Calculated properties

compound & symmetry & case & functional & mean atomic volume [Å3/atom] & measured \\
\hline
InGaP2 & P3m1 & - & MS2 & 23.1 & - \\
Cd5S4Se & R3m & - & GGA-PBE & 26.7 & - \\
rhombohedral LiSbO₃ (lithium antimonate) & #148 & - & GGA-PBE & 11.9 & LiSbO3 (Pnna): volume = 10.78 Å³/atom (diffraction) \\
cubic LiGaO₂ (lithium gallate) & #227 & - & MACE-MPA-0 (machine-learned potential) & 9.0 & LiGaO2 (Pna21): volume = 10.75 Å³/atom (diffraction) \\
CdZnS2 & P3m1 & - & Stillinger-Weber (force field) & 22.1 & - \\
trigonal selenium & - & -1.5% strain applied along the [11-20] axis & revPBE+D3 & 26.9 & unstrained Se (P3221): volume = 27.10 Å³/atom (diffraction) \\
BaAlGe & P-6m2 & - & r2SCAN meta-GGA & 28.4 & - \\
orthorhombic La₂YAl₃O₉ & #65 & under 6 GPa pressure & PET-OMat-S (machine-learned potential) & 10.5 & - \\
orthorhombic Fe₇Co & #71 & - & GGA-PBEsol & 10.9 & - \\
tetragonal AgZr₂ & #139 & - & MACE-MPA-0 (machine-learned potential) & 21.5 & volume = 21.08 Å³/atom (diffraction) \\
tetragonal CeO₂ (ceria) & #141 & - & PET-OMat-S (machine-learned potential) & 18.2 & CeO2 (Fm-3m): volume = 13.20 Å³/atom (diffraction) \\
orthorhombic ordered Ta₀.₅Nb₀.₅P & #44 & -0.5% strain applied along the [010] axis & GGA-PBEsol & 15.5 & - \\
monoclinic Ag₂Cu₃NiSn₂ & #6 & +1% strain applied along the [001] axis & GGA-PBEsol & 15.1 & - \\
trigonal W₃TiS₇Se & #156 & - & rev-vdW-DF2 & 18.5 & - \\
rhombohedral CdSb₂TiS₆ & #146 & - & GGA-PBE & 23.4 & - \\
trigonal WMo₃SeTe₇ & #156 & (0001) biaxial strain, ε = -0.75% & r2SCAN+rVV10 & 24.7 & - \\